Calculated properties

Si3CGe2 (space group #156) (at 2 GPa) was studied in GFN1-xTB (tight binding), where its V/N equals 18 Å³/atom.
Within EAM (force field), Au (space group Fm-3m) (at 8 GPa) is found to have a V/N of 16 Å³/atom. Measurements on Au (Fm-3m) at ambient pressure find a volume of 16.88 Å³/atom (293 K, diffraction).